DFT results

At the PET-OMat-S (machine-learned potential) level, BeZn3S4 (space group P3m1, No. 156) (ε_biax = +2% in the (11-20) plane) shows a strain energy per atom of 6.745 meV/atom and a ⟨σ∥⟩ (tension positive) of 2.813 GPa.
At the HSE06@PBE level, alpha-cristobalite SiO2 (space group P41212) shows a calculated band gap of 7.41 eV. Experimentally, SiO2 (amorphous) has a band gap of 8.9 eV (approximate).
At the DFT-PBEsol level, a two-dimensional (2D) nanosheet of NbReS4 (+2.4% in-plane biaxial strain) shows a CBM depth below vacuum of 4.74 eV.
At the DFT-HSE06 level, CuZnS2 (space group P-6m2, No. 187) shows a calculated band gap of 0.00 eV.
At the MACE-MPA-0 (machine-learned potential) level, ZrNbN2 (space group P-6m2, No. 187) (ε_biax = -1% in the (0001) plane) shows a V/N of 11.3 Å³ per atom.
At the rVV10 level, GeIn2S2Te2 (space group R3m, No. 160) (1.5 GPa) shows a unit-cell edge length a of 3.751 angstrom, a length of lattice vector c of 44.64 angstrom, a mass density of 5.693 g/cm^3, a mean nearest-neighbor separation of 2.749 angstrom and a mean radius of the first coordination shell around the indium site of 2.909 angstrom.
At the PET-OMat-S (machine-learned potential) level, FeCo2CSn (space group P4/mmm, No. 123) shows a V/N of 11.3 Å³ per atom.
At the DFT-PBEsol level, fcc nickel shows an elastic stiffness c44 of 152.0 GPa, a largest atomic spin magnetic moment of 0.709 Bohr magnetons, a speed of sound (shear waves, polycrystal) of 3.441 km s⁻¹ and a Debye characteristic temperature from elastic data of 523.5 K. Experiment gives it a C44 of 123.5 GPa (single crystal, 298 K), an ordered moment of 0.6 μB (for Ni, reduced to saturation at 0 K), a transverse speed of sound of 2990 m/s and a Debye temperature of 390 K (295 K).
At the PBE0@PBE level, MgO (space group Fm-3m) (-0.8% uniaxial strain along [111]) shows a calculated Eg (direct) of 7.592 eV. Measurements on unstrained MgO (Fm-3m) find a band gap of 7.8 eV (direct).
According to DFT-PBE, Ag2HfWO6 (space group C2) has a mass density of 6.693 g/cm^3, a mean nearest-neighbor separation of 1.983 angstrom, a unit-cell edge length a of 5.533 angstrom, a unit cell dimension b of 9.487 angstrom, a length of lattice vector c of 6.621 angstrom and a cell angle beta (conventional cell) of 105.8 deg.
At the DFT (LDA) level, TiSiO4 (titanium orthosilicate) (space group Cmmm, No. 65) (ε_biax = +3% in the (001) plane) (remark: without LO-TO splitting) shows a top zone-centre optical mode of 811 cm⁻¹.
At the DFT-PBE level, PbAs2S4 (space group Pnma) (-0.75% uniaxial strain along [001]) shows a calculated Eg (direct) of 0.935 eV.
At the rSCAN level, A15 V3Ge shows a calculated band gap of 0.00 eV. Measurements on V3Ge (Pm-3n) find a band gap of 0 eV (A15, a metal, no gap).
According to DFT-PBEsol, Pt3NiAl4 (space group R3, No. 146) (+2% axial strain in the [1-100] direction) has a V/N of 14.0 Å³ per atom.
At the DFT-r2SCAN level, K3Cd2Cl7 (space group I4/mmm) shows a me* of 0.46 mₑ.
At the DFT (LDA) level, a two-dimensional (2D) nanosheet of Sb2Se3 (antimony triselenide) shows a unit-cell edge length a of 3.948 angstrom, a unit cell dimension b of 9.596 angstrom, a mean nearest-neighbor separation of 2.694 angstrom and a thickness t measured between outermost atomic centres of 6.167 angstrom.